First-principles data

With PBE+D3(BJ), we obtain for a 2D slab of 2H-stannic sulfide (layer count 1) a formation energy of -0.5 eV atom⁻¹.
Calculations on a silicon-on-nitrogen substitution (next to 3 Al and 3 Sc) in Sc₂AlN₃ (scandium aluminum nitride) (space group P3̄m1) (with 3.7% silicon) with GGA-PBEsol yield a theoretical E_LUMO − E_HOMO of 0.000 eV.
With PW91, we obtain for the (101) surface of L10 NiPt (space group P4/mmm) (17.4 Å film) a DOS near EF (about ±0.2 eV) of 1.529 states/eV per atom, a spin polarisation in the vicinity of the Fermi level of -55.79 % and a maximum spin magnetic moment on a single atom of 0.823 μ_B.
Calculations on the (010) surface of LiAg3Pd2H4 (space group Amm2) (9.2 Å film) with r²SCAN yield a workfunction of 4.5 eV.
With vdW-DF, we obtain for a copper-on-iron substitution in LiFeP (lithium iron phosphide) (space group P4/nmm) (on 1 of 8 sublattice sites) (remark: doubtful: it includes the strain energy of another functional's geometry) a ΔE_sub of 0.7 eV.
Calculations on a neutral missing nitrogen atom in molybdenum mononitride (space group P6₃/mmc) (32-atom cell, N-rich growth conditions) with GGA-PBE yield an E_f of 1.3 eV.
Calculations on intermetallic Al₃Ag (space group Pm3̄m) with MACE-MPA-0 (machine-learned potential) yield a formation energy of 0.0 eV atom⁻¹.
With PBE+D3(BJ), we obtain for InGaSeTe (space group Cm) a mean spacing of neighbouring layers of 8.533 Å.
Calculations on a 2D slab of BiI3-type iron trichloride (layer count 1) with HSE (remark: not the ground state) yield a total magnetic moment per atom of 1.2 μB per atom.
Calculations on the (001) surface of LiZn (space group Fd-3m) (4.5 Å film) with LDA yield a DOS near EF (about ±0.2 eV) of 0.408 states/eV per atom.
With WC, we obtain for CaMgGe (calcium magnesium germanide) (space group F4̄3m) a theoretical VBM–CBM gap of 0.9 eV.
With GGA-PBE, we obtain for WC-type tantalum(III) nitride an atomic volume of 11 Å³ per atom. In experiments on it, the volume is 10.78 Å³/atom (diffraction).
With GGA-PBEsol, we obtain for the (001) surface of rock-salt ScN (space group Fm-3m) (11.2 Å film) an avg. NN distance rNN of 2.184 Å, a film thickness measured between the outermost atomic centers of 8.830 Å and a smallest interatomic separation of 2.162 Å.
Calculations on a neutral zirconium-on-silicon antisite defect (site 1 of 2) in HfZrSi₂O₈ (space group I4̄m2) (36-atom simulation cell, with respect to the elemental phases) with SevenNet-0 (machine-learned potential) yield an E_f of 1.8 eV.
Calculations on a substitutional antimony impurity in elemental sulfur (space group P3₂21) (on 1 of 27 sublattice sites) with GGA-PBE yield a ΔE_sub of 0.5 eV.
With SevenNet-l3i5+D3(BJ) (machine-learned potential), we obtain for La₂LuYO₆ (lanthanum lutetium yttrium oxide) (space group Pm) a formation energy of -3.6 eV atom⁻¹.
Calculations on MoGeSi (space group P21/m) with PET-OMat-S (machine-learned potential) yield a polycrystalline shear modulus in the Voigt-Reuss-Hill approximation of 105.0 GPa and a polycrystalline Young's modulus (Hill) of 259.6 GPa.
Calculations on the (100) face of CoNiB₂ (cobalt nickel boride) (space group Pmn2₁) (5.9 Å thick film) with GGA-PBEsol yield an avg. NN distance rNN of 1.910 Å, a film thickness measured between the outermost atomic centers of 4.400 Å and a smallest interatomic separation of 1.770 Å.
With LDA, we obtain for Hg4TiGeSe8 (space group C2) a directionally averaged hole effective mass (harmonic mean) of 0.837 m_0 and an alloy formation enthalpy from the I4̄ parent compounds Hg₂GeSe₄ and Hg₂TiSe₄ of 0.024 meV atom⁻¹.
With r²SCAN, we obtain for the (112̄0) face of anti-CdCl2-type dicesium oxide (space group R3̄m) (8.3 Å thick film) a valence band maximum below the vacuum level of 2.0 eV.
Calculations on a neutral missing nitrogen atom (site 5 of 6) in InGaAl₄N₆ (indium gallium aluminum nitride) (space group Cm) (36-atom simulation cell, with respect to the elemental phases) with PET-OMat-S (machine-learned potential) yield an E_f of 2.0 eV.
Calculations on Ca₂Ir₂S₅O (space group Amm2) with GGA-PBE yield a formation energy of -1.0 eV atom⁻¹.
With GGA-PBEsol, we obtain for Sr₂ZnN₂ (strontium zinc nitride) (space group I4/mmm) a maximum zone-centre vibrational frequency of the computational cell of 662.7 cm^-1.
With HSE, we obtain for the (010) face of monoclinic copper germanium sulphide (space group Cc) (16.7 Å thick film) a valence band maximum below the vacuum level of 5.8 eV.
With GGA-PBE, we obtain for neutral hydrogen at an interstitial site in Hf₂Se₃Te (space group P3m1) (24-atom simulation cell) (remark: doubtful) a DOS near EF (about ±0.4 eV) of 0.169 states/eV per atom.
With LDA, we obtain for a slab cut parallel to the (100) plane of hafnium(IV) oxide (thickness t ≈ 9 Å) a theoretical VBM–CBM gap of 3.2 eV.
Calculations on the (100) surface of Sr2TiSnO6 (space group I4/m) (11.3 Å film) with GGA-PBE yield a conduction band minimum below the vacuum level of 3.5 eV.
With GFN1-xTB (tight binding), we obtain for a neutral niobium-on-tungsten antisite defect (site 2 of 3) in NbW₃S₄Se₄ (space group P3m1) (36-atom simulation cell) a DOS near EF (about ±0.4 eV) of 0.433 states/eV per atom.
Calculations on TiCoNiSi6 (space group I4mm) with r²SCAN yield a DOS near EF (about ±0.2 eV) of 0.302 states/eV per atom.
With GGA-PBE, we obtain for Cu₂CdGeTe₄ (space group C2) (with +0.75% equibiaxial strain applied parallel to (110)) a lattice parameter along the a axis of 8.701 Å, a b of 12.50 Å and a c-axis lattice parameter of 6.189 Å.
Calculations on Ti₄CS (space group F222) with GGA-PBE yield an atomic volume of 15 Å³ per atom.
Calculations on the (112̄0) face of Cd₂ZnS₃ (cadmium zinc sulfide) (space group P3m1) (8.1 Å thick film) with HSE06+D3(BJ) yield a theoretical smallest valence-to-conduction band gap at the same k-point of 2.882 eV.